{"compound": "GaZrSb", "space_group": "P4/nmm", "method": "DFT-r2SCAN", "atomic volume [Å^3/atom]": 21.8}
{"compound": "Cu5Pd2", "space_group": "P6/mmm", "method": "DFT-PBE", "total magnetic moment per atom [μ_B/atom]": 0.00}
{"compound": "Mo2BaAs2", "space_group": "P4/mbm", "method": "DFT-r2SCAN", "ρ_calc [g/cm3]": 7.28, "atomization energy per atom [eV per atom]": 4.37, "density of states at the Fermi level [per eV per atom]": 0.51}
{"compound": "PdRuY2", "space_group": "Fm-3m", "method": "DFT-PBE", "ρ_calc [g/cm3]": 7.74, "energy relative to the most stable decomposition products [meV/atom]": 3, "atomization energy per atom [eV per atom]": 5.32, "density of states at the Fermi level [per eV per atom]": 0.45}
{"compound": "RuSc2", "space_group": "I4/mmm", "method": "DFT-PBE", "enthalpy of formation [eV per atom]": -0.47}
{"compound": "CeBaN2", "space_group": "P4/nmm", "method": "BEEF-vdW", "total magnetic moment per atom [μ_B/atom]": 0.00}
{"compound": "SnTh2", "space_group": "I4/mcm", "system": "(110) surface plane", "method": "DFT-PBE", "surface formation energy [J/m^2]": 1.27}
{"compound": "BiBr2Cl", "space_group": "C2/m", "system": "(001) surface plane", "method": "r2SCAN+rVV10", "CBM depth below vacuum (semi-local functional) [eV]": 4.23, "ionization energy (IE) calculated with a semilocal XC functional [eV]": 7.33}
{"compound": "LiSrPd", "space_group": "P63/mmc", "method": "a learned potential, on a structure that the potential relaxed and DFT didn't", "equilibrium volume V0 from ML force field relaxation only (no DFT relaxation) [Å^3/atom]": 23.56, "MLFF formation energy E_form of the MLFF-optimised structure without DFT re-optimisation [eV per atom]": -0.391, "MLIP energy above competing phases (MLIP-relaxed structure, no DFT relaxation) [meV/atom]": 37}
{"compound": "ThRb2F6", "space_group": "P-62m", "method": "DFT-r2SCAN", "atomic volume [Å^3/atom]": 17.3, "experiment": "volume 17.29 Å³/atom (diffraction)"}
{"compound": "Tl5Pt3Rb2", "space_group": "P6/mmm", "method": "DFT-r2SCAN", "atomic volume [Å^3/atom]": 39.2}
{"compound": "TcZrSi", "space_group": "P-62m", "method": "DFT-PBEsol", "enthalpy of formation [eV per atom]": -0.93}
{"compound": "PbTiO3 (PTO)", "space_group": "R3m", "method": "DFT-r2SCAN", "atomic volume [Å^3/atom]": 12.5, "experiment": "PbTiO3 (P4mm): volume 12.66 Å³/atom (90 K, diffraction)"}
{"compound": "HfO2: polar orthorhombic HfO2 with 1 F, 1 Si and 1 H added, and 1 Hf removed, in charge state +2, structure d10086", "method": "Our DFT code (PBEsol)", "ΔE vs. initial structure [eV]": -1.08}
{"compound": "Rh3ScB2", "space_group": "P6/mmm", "system": "(10-10) surface plane", "method": "DFT-r2SCAN", "surface formation energy [J/m^2]": 2.03}
{"compound": "annealed Ga-doped Si (Ga content 10^20.25 cm⁻³, growth temperature 900 °C, hydrogen pressure during growth 10^0 bar, annealing temperature 725 °C)", "method": "VASP (PBEsol with hybrid band edges)", "log10 p (cm^-3)": 20.24, "log10(compensating charge concentration [cm^-3])": 17.96, "dopant chemical potential relative to saturation [eV]": 0.378}
{"compound": "CaScGe", "space_group": "I4/mmm", "method": "DFT-r2SCAN", "atomic volume [Å^3/atom]": 24.7}
{"compound": "PdCs2As2", "space_group": "Cmcm", "method": "r2SCAN+rVV10", "total magnetic moment per atom [μ_B/atom]": 0.00}
{"compound": "nordenskiöldine (CaSnB2O6)", "method": "r2SCAN+rVV10", "effective mass of electrons [m0]": 0.71}
{"compound": "orthorhombic aluminum tungstate", "method": "DFT-r2SCAN", "ρ_calc [g/cm3]": 5.06, "energy relative to the most stable decomposition products [meV/atom]": 12, "atomization energy per atom [eV per atom]": 6.43, "experiment": "density 5080 kg/m³, or 5.08 g/cm³"}
{"compound": "Sr2HI2", "space_group": "R3m", "method": "rev-vdW-DF2", "enthalpy of formation [eV per atom]": -1.09}
{"compound": "GdO(OH) (gadolinium oxyhydroxide)", "space_group": "P21/m", "method": "DFT-r2SCAN", "atomic volume [Å^3/atom]": 11.6}
{"compound": "LaBa2N2", "space_group": "R-3m", "method": "rev-vdW-DF2", "total magnetic moment per atom [μ_B/atom]": 0.00}
{"compound": "Ti2BCl2", "space_group": "R-3m", "method": "rev-vdW-DF2", "enthalpy of formation [eV per atom]": -1.39}
{"compound": "BaSrTe2", "space_group": "R-3m", "method": "the study of doping limits (r2SCAN+rVV10, against HSE06's band edges)", "p-type doping limit above the VBM [eV]": -0.69, "n-type Fermi-level pinning position below the conduction band edge [eV]": -1.47, "max(n-type doping limit below CBM, p-type doping limit above VBM) [eV]": -0.69}
{"compound": "Ba2RhTaO6", "space_group": "P4/mmm", "method": "DFT-r2SCAN", "atomic volume [Å^3/atom]": 13.4}
{"compound": "annealed Si (top layer: 30 nm, As 1×10²¹/cm³, substrate: B 1×10¹⁷/cm³, anneal: 1250 °C, 0.012 s, interstitials ×2)", "method": "VASP (LDA)", "distance the dopant is driven in [nm]": 5.48, "sheet resistance Rsq [Ω/sq]": 178, "junction abruptness [nm/decade]": 0.536, "active surface dopant concentration Ns [10¹⁹ cm⁻³]": 25.1}
{"compound": "Cr2AsP", "space_group": "Pmma", "method": "DFT-r2SCAN", "atomic volume [Å^3/atom]": 15.6}
{"compound": "orthorhombic cesium calcium iodide", "space_group": "Pnma", "method": "DFT-HSE06", "computed energy gap [eV]": 5.12}
{"compound": "nitrogen-doped CuAlS2 with a dopant concentration of 10^18.8 cm⁻³, grown at 650 °C with anion and copper shares of 1 and 1 respectively", "method": "VASP (PBEsol)", "acceptor ionization energy [eV]": 0.215, "dopant chemical potential relative to saturation [eV]": 1.04}
{"compound": "Nb2Zr2Ca3N8", "space_group": "C2", "method": "DFT-r2SCAN", "total magnetic moment per atom [μ_B/atom]": 0.00}
{"compound": "Ni2SmSi2", "space_group": "I4/mmm", "method": "DFT-PBEsol", "remark": "4f moments left out", "total magnetic moment per atom [μ_B/atom]": 0.00}